Ge1 N8 Si3 Zn4 [P-4], +1.6% biaxial strain in the (110) plane by r2SCAN => atomic volume 11 A^3/atom
As1 Li6 O8 P1 [P23] by r2SCAN => theoretical band gap E_g 5.4 eV
Al2 Gd1 Ni1 Zn2 [Cmcm] by PBE+U => unit-cell parameter a 4.106 Å, b-axis lattice constant 15.46 Å, lattice parameter c 6.510 Å
wurtzite ZnSe [P63mc] by r2SCAN+rVV10 => atomic volume 22 A^3/atom; vs experiment: volume 22.39 Å³/atom (diffraction)
CaCu5-type LaCu5 [P6/mmm] by rev-vdW-DF2 (remark: doubtful: it includes the strain energy of another functional's geometry) => E_form -0.2 eV per atom; vs experiment: formation enthalpy -0.131 eV/atom (298 K)
Hg2 S2 Se1 Zn1 [P3m1], -2% uniaxial strain along [1-100] by PBE => unit-cell parameter a 4.099 Å, lattice parameter c 10.38 Å, crystallographic density D_x 6.604 g/cm^3, ⟨d_NN⟩ 2.503 Å, smallest first-neighbour distance of sulfur 2.448 Å, longest center-to-vertex distance in the S coordination polyhedron 2.582 Å
HfNbTi2O8 [Cmm2], +4.5% shear strain between [100] and [001] by HSE06 => net magnetization 0.1 Bohr magnetons per atom
Br4 Cd1 Cu1, ultrathin sheet by HSE06 => net magnetization 0.2 Bohr magnetons per atom
Mn1 S1 [Cmc21] by LDA => net magnetization 0.0 Bohr magnetons per atom
zinc blende ZnS, +3% biaxial strain in the (001) plane by PBE => theoretical band gap E_g 2.0 eV; vs experiment: unstrained ZnS (β, F-43m): band gap 3.54 eV (300 K)
GeS, sheet, +2.4% biaxial strain in its plane by HSE06@PBE => theoretical minimum direct energy gap 2.149 eV
Al2Mo [Fm-3m] by PBE => E_form 0.4 eV per atom
Ga1 Ge1 Li1 [P63mc], +1% biaxial strain in the (0001) plane by PBEsol (remark: doubtful) => density of electronic states g(E) within roughly 0.2 eV on either side of the Fermi level 0.095 states/eV per atom
Li2 O6 Sb1 Ta1 [R-3] by CHGNet 0.3.0 (machine-learned potential) => G_Hill 75.19 GPa, isotropic Young's modulus in the Voigt–Reuss–Hill (VRH) scheme 187.6 GPa, second-order elastic constant C11 214.2 GPa, second-order elastic constant C12 50.15 GPa, second-order elastic constant C13 92.55 GPa, second-order elastic constant C33 222.1 GPa
In [Pm-3m] by PW91 (remark: doubtful) => ⟨v_F⟩ 12.86 10⁵ m/s
Al1 As1 Nb6 [Pm-3] by PBEsol => atomic volume 17 A^3/atom